Relaxed structures from a DFT study of InGaZnO4 (R3m) with Nb on 11.1% of the In sites (1.4×10²¹ cm⁻³); crystal with Ga and Zn in separate layers, periodic array of neutral dopants, at the undoped r2SCAN lattice

They can include metastable forms, forms that only their symmetry keeps from distorting, and reference structures, such as a clean host or a free molecule. Many lattices were held, and may come from another functional.

A doped cell (9 Ga, 8 In, 1 Nb, 36 O and 9 Zn atoms, net moment 1 μB), relaxed in r2SCAN on the undoped crystal's lattice:
63
Lattice="-4.966 8.6013 0 9.932 0 0 4.966 -0.9557 -8.5883" pbc="T T T"
Zn 9.934 1.911 -8.587
Zn 13.241 1.911 -8.587
O 4.967 0.939 -8.05
O 8.276 0.939 -8.05
O 3.291 3.833 -8.057
O 9.951 3.833 -8.057
O 11.587 0.913 -8.035
O 6.621 3.821 -8.034
O 1.655 6.7 -8.033
O 4.975 6.713 -8.046
O 8.267 6.713 -8.046
Ga 4.964 0.954 -6.067
Ga 8.279 0.954 -6.067
Ga 11.587 0.959 -6.101
O 3.303 1.91 -6.094
O 6.621 1.915 -6.058
O 9.94 1.91 -6.094
Ga 3.301 3.825 -6.069
Ga 6.621 3.831 -6.062
Ga 9.941 3.825 -6.069
O 1.655 4.782 -6.073
O 4.958 4.784 -6.088
O 8.285 4.784 -6.088
Ga 1.655 6.691 -6.065
Ga 4.946 6.684 -6.091
Ga 8.297 6.684 -6.091
O 0 7.646 -6.067
O 3.311 7.646 -6.067
O 6.621 7.631 -5.871
O 1.655 0.911 -4.113
O 4.946 0.963 -4.1
O 8.297 0.963 -4.1
O -0.004 3.808 -4.108
O 3.314 3.808 -4.108
O 6.621 3.868 -4.092
O -1.636 6.705 -4.102
O 1.655 6.68 -4.11
O 4.947 6.705 -4.102
Nb 6.621 7.651 -3.262
In 6.621 1.925 -3.065
In 3.324 1.914 -3.007
In 9.919 1.914 -3.007
In 1.655 4.767 -3.046
In 4.954 4.778 -3.024
In 8.289 4.778 -3.024
In 0.021 7.641 -3.037
In 3.29 7.641 -3.037
O 3.212 -0.096 -2.054
O 10.031 -0.096 -2.054
O 6.621 5.932 -2.054
O 6.621 0.016 -2
O 1.655 2.838 -1.983
O 4.982 2.872 -1.967
O 8.261 2.872 -1.967
O 0.001 5.727 -1.977
O 3.309 5.727 -1.977
Zn 3.291 -0.007 -0.058
Zn 6.621 -0.007 -0.06
Zn 9.951 -0.007 -0.058
Zn 1.655 2.866 -0.007
Zn -0.001 5.73 -0.009
Zn 3.311 5.73 -0.009
Zn 6.621 5.766 -0.05
